DFT results

1. intermetallic LaGa2, thin (10-11)-oriented layer, ~9 Å thick: DFT-PBEsol computed band gap 0.00 eV
2. SiO2, thin (001)-oriented layer, ~9 Å thick: DFT-PBE computed band gap 3.57 eV
3. lanthanum copper oxide LaCuO2, thin (11-20)-oriented layer, ~8 Å thick: revTPSS computed band gap 2.20 eV
4. tantalum tin sulfide TaSnS2 [P6_3/mmc, hexagonal], (11-20) face, 4.9 Å thick layer: DFT-PBEsol computed band gap 0.00 eV [measured: bulk TaSnS2 (P63/mmc): band gap 0 eV (a metal, no gap)]
5. NiAs-type MoN [P63/mmc], (10-10) surface, 5.0 Å film: DFT-PBEsol computed band gap 0.00 eV [measured: bulk MoN (hexagonal, ordered, P63mc): band gap 0 eV (a metal, no gap)]
6. GeI2 [R-3m, rhombohedral]: DFT (LDA) computed band gap 1.82 eV [measured: GeI2 (P-3m1): band gap 2.59 eV (optical measurement)]
7. SnPbSTe [R3m, rhombohedral], (11-20) face, 4.4 Å thick layer: HSE06@PBE computed band gap 1.77 eV
8. gallium aluminum antimonide GaAlSb2 [R3m, rhombohedral], (11-20) face, 8.7 Å thick layer: HSE06@PBE computed band gap 1.15 eV
9. manganese silicide MnSi2 [I4/mcm, tetragonal]: DFT-PBE computed band gap 0.00 eV
10. Bi4S3Te3 [C2/m, monoclinic]: r2SCAN+rVV10 computed band gap 0.00 eV [measured: Bi2Te1.5S1.5 (alloy, R-3m): band gap 0.2 eV (ARPES at 10-80 K)]
11. gallium selenide GaSe [P-6m2, hexagonal]: HSE06@PBE computed band gap 1.52 eV [measured: band gap 2.1 eV (layered bulk, photoluminescence)]
12. Ni, (1 1 1) face, 4.1 Å thick layer: LDA (VWN) computed band gap 0.00 eV [measured: bulk Ni (Fm-3m): band gap 0 eV (a metal, no gap)]
13. intermetallic MnFe5 [P2/m, monoclinic], (1 0 0) face, 4.8 Å thick layer: DFT-PBEsol computed band gap 0.00 eV
14. rubidium gallium fluoride RbGaF4, thin (100)-oriented layer, film thickness ~7 Å, plane indexed on the ordered lattice: HSE06@PBE computed band gap 7.80 eV
15. indium gallium aluminum phosphide InGaAlP3 [Imm2, orthorhombic]: optB88-vdW computed band gap 1.40 eV
16. tungsten molybdenum selenide WMoSe4 [Pmmn, orthorhombic], atomically thin sheet, 5-layer: HSE06@PBE computed band gap 1.34 eV [measured: Mo0.5W0.5Se2 (monolayer, P63/mmc): optical gap 1.63 eV (monolayer, 12 K, photoluminescence)]